PET-OMat-S (machine-learned potential) predicts that monoclinic GeO$_{4}$Si (space group P2$_{1}$, no. 4) (ε$_{biax}$ = -0.5% in the (001) plane) (remark: without LO-TO splitting) has a highest phonon wavenumber at q = 0 (without LO–TO splitting) of 1132 cm^-1.
PBEsol predicts that orthorhombic Mn$_{2}$Nb$_{2}$ScTa (space group Imm2, no. 44) (ε$_{biax}$ = -1% in the (001) plane) has a DOS within ~0.2 eV of E$_{F}$ of 0.706 states/eV per atom, an E$_{strain}$ of 2.093 meV per atom and a ⟨σ$_{∥}$⟩ (tension positive) of -1.983 GPa.
PBEsol gives monoclinic NbNi$_{2}$Sc (space group Pm, no. 6) (uniaxial [100] strain of +1.2%) a volume per atom of 14.8 Å3/atom.
mBJ gives orthorhombic tantalum(V) oxide (space group Pbam, no. 55) ([100]–[010] shear strain: +3.6%) a CBM effective mass of 0.82 m_e.
PBE predicts that orthorhombic zinc tin trioxide (space group Pnma, no. 62) (remark: doubtful) has a harmonic average of the effective mass of holes over crystal directions of 3.928 m_e.
r2SCAN+rVV10 gives trigonal Ge$_{7}$Sn (space group P3m1, no. 156) (ε$_{biax}$ = +2% in the (0001) plane) a volume per atom of 24.9 Å3/atom.
PBEsol gives orthorhombic Fe$_{2}$MnPd$_{4}$Pt$_{5}$ (space group Pmm2, no. 25) (uniaxial [010] strain of -1%) a volume per atom of 14.2 Å3/atom.
PBEsol predicts that rhombohedral yttrium monoaluminate (space group R32, no. 155) (ε$_{biax}$ = -2% in the (0001) plane) has an E$_{strain}$ of 10.38 meV per atom and a ⟨σ$_{∥}$⟩ (tension positive) of -7.289 GPa.
PBEsol predicts that cubic BGdRh$_{3}$ (space group Pm$\bar{3}$m, no. 221) ([110]–[001] shear strain: +1.5%) has a mean distance to the closest neighbouring atom of 2.251 Å, a shortest bond length from Rh to its first coordination sphere of 2.082 Å and a largest Rh–ligand distance in the first coordination shell of 2.082 Å.
GFN1-xTB (tight binding) predicts that tetragonal germanium (space group I4/mmm, no. 139) (starting from the Immm structure) has a volume per atom of 18.4 Å3/atom. When Ge (Fd-3m) is measured, the volume is 22.64 Å³/atom (298 K, diffraction).
EAM (force field) gives trigonal Fe$_{8}$MoW$_{3}$ (space group P3m1, no. 156) (ε$_{biax}$ = -2% in the (10$\bar{1}$0) plane) a volume per atom of 12.6 Å3/atom.
LDA predicts that monoclinic BaO$_{2}$STi (space group Pm, no. 6) (uniaxial [010] strain of -2.4%) has a volume per atom of 17.1 Å3/atom.
PBE+D3(BJ) gives orthorhombic AlB$_{5}$P$_{6}$ (space group Amm2, no. 38) a DOS within ~0.4 eV of E$_{F}$ of 0.064 states/eV per atom.
Stillinger-Weber (force field) predicts that rhombohedral Cd$_{5}$SSe$_{7}$Zn$_{3}$ (space group R3m, no. 160) (ε$_{biax}$ = -3.6% in the (0001) plane) has an E$_{strain}$ of 27.16 meV per atom and a ⟨σ$_{∥}$⟩ (tension positive) of -4.770 GPa.
PET-OMAD-S (machine-learned potential) gives rhombohedral GeO$_{8}$Ti$_{3}$ (space group R3m, no. 160) (ε$_{biax}$ = +3.6% in the (0001) plane) an E$_{strain}$ of 22.33 meV per atom and a ⟨σ$_{∥}$⟩ (tension positive) of 4.392 GPa.
Tersoff (force field) predicts that WZ gallium(III) arsenide (uniaxial [1$\bar{1}$00] strain of -2.4%) (remark: without LO-TO splitting) has a highest phonon wavenumber at q = 0 (without LO–TO splitting) of 355 cm^-1. In the lab, GaAs (P63mc) shows a highest zone-centre phonon of 267 cm⁻¹ (nanostructure, Raman scattering at room temperature).
rSCAN predicts that Ga2AlSb3 (space group Imm2) has a harmonic average of the effective mass of holes over crystal directions of 0.106 m_e.
PET-OMAD-S (machine-learned potential) gives rhombohedral C$_{2}$TiV (space group R$\bar{3}$m, no. 166) ([1$\bar{1}$00]–[0001] shear strain: +3.38%) an E$_{strain}$ of 6.557 meV per atom and a τ of 6.881 GPa.
PBEsol gives trigonal CoFe$_{8}$Ni$_{3}$ (space group P$\bar{3}$m1, no. 164) a formation enthalpy of 0.08 eV per atom.
PBE predicts that a freestanding sheet of molybdenum(IV) sulfide has a calculated band gap of 1.64 eV.
r2SCAN predicts that orthorhombic Mg$_{5}$Se$_{6}$Zn (space group Cmmm, no. 65) has a volume per atom of 20.2 Å3/atom.
LDA gives tetragonal C$_{2}$GeSi (space group P$\bar{4}$m2, no. 115) a volume per atom of 10.7 Å3/atom.
PET-MAD-S 1.6 (machine-learned potential) gives tetragonal InNSr (space group P4$_{2}$/mmc, no. 131) a G$_{Hill}$ of 35.24 GPa, a Hill-averaged Young's modulus of 88.64 GPa, a second-order elastic constant C$_{11}$ of 114.3 GPa, a second-order elastic constant C$_{12}$ of 57.43 GPa, a second-order elastic constant C$_{13}$ of 36.97 GPa and a second-order elastic constant C$_{33}$ of 76.61 GPa.
PBEsol gives ScInGaAlN4 (space group P1) (P1 order with 56% unlike pairs) (remark: doubtful: it includes the strain energy of another functional's geometry) a relative energy vs. Pm ordering of -0.855 meV per atom.
rev-vdW-DF2 gives W2Mo2SeTe7 (space group Pm) a formation enthalpy of -0.21 eV per atom.
rSCAN predicts that orthorhombic CHf$_{2}$Mo$_{2}$N (space group Cmmm, no. 65) (remark: doubtful: it includes the strain energy of another functional's geometry) has a formation enthalpy of -0.75 eV per atom.
r2SCAN predicts that Ba2HfTiO6 (space group P4/mmm) (at 8 GPa) has a calculated band gap of 2.77 eV. Experiment gives BaHf0.5Ti0.5O3 (alloy, amorphous) an optical gap of 4.6 eV (film, spectroscopic ellipsometry).
SevenNet-l3i5 (machine-learned potential) gives orthorhombic AuHgPb$_{8}$ (space group C222, no. 21) a volume per atom of 30.6 Å3/atom.
optB88-vdW predicts that hexagonal GST-124 (space group R$\bar{3}$m, no. 166) has a harmonic average of the effective mass of holes over crystal directions of 0.065 m_e.
r2SCAN gives orthorhombic Ag$_{3}$Cd (space group Pnnm, no. 58) a calculated band gap of 0.00 eV.
PBE gives trigonal C$_{2}$SiSn (space group P3m1, no. 156) (ε$_{biax}$ = -2.4% in the (0001) plane) a volume per atom of 12.8 Å3/atom.
rev-vdW-DF2 predicts that GeSi3C3Sn (space group P3m1) (+1% biaxial strain in the (0001) plane) has a cell length a of 3.250 Å, a lattice constant c of 25.36 Å, a crystallographic density D$_{x}$ of 4.462 g cm⁻³, a mean distance to the closest neighbouring atom of 2.007 Å, a shortest bond length from Sn to its first coordination sphere of 2.057 Å and a largest Sn–ligand distance in the first coordination shell of 2.274 Å.